compound & symmetry & system & method & remark & result & observed \\
\hline
ScZnAlO4 & R3m & +1% biaxial strain parallel to (0001) & GGA-PBEsol & - & softest optical mode frequency at q = 0 (negative if unstable) 108.3 1/cm & - \\
Ni2Ge & Pnma & -3% biaxial strain in the (100) plane & PET-OMat-S (machine-learned potential) & - & strain energy 13.96 meV atom⁻¹; mean in-plane stress σ_∥ (positive = tensile) -5.166 GPa & - \\
zinc-blende BaS & - & - & r2SCAN meta-GGA & - & V/N 44 Å^3/atom & BaS (Fm-3m): volume 32.58 Å³/atom (diffraction) \\
Mn2Ni4HgSi & R-3m & - & SevenNet-l3i5 (machine-learned potential) & - & V/N 13 Å^3/atom & - \\
VW2MoS8 & P-6m2 & - & PBE+D3(BJ) & - & DOS near E_F (about ±0.4 eV) 0.153 states/eV per atom; spin polarization P close to the Fermi level -23.30 %; largest atomic spin magnetic moment 0.718 Bohr magnetons & - \\
rock-salt GdN & - & +0.5% biaxial strain parallel to (110) & GGA-PBE & without LO-TO splitting & top zone-centre optical mode 129 1/cm & - \\
Ga2AlN3 & Cm & +1.5% biaxial strain in the (001) plane & AM05 & - & m_e* 0.21 m₀ & - \\
Cd5S2Se2Te & Imm2 & - & DFT-LDA & - & theoretical minimum direct band gap 0.338 eV & - \\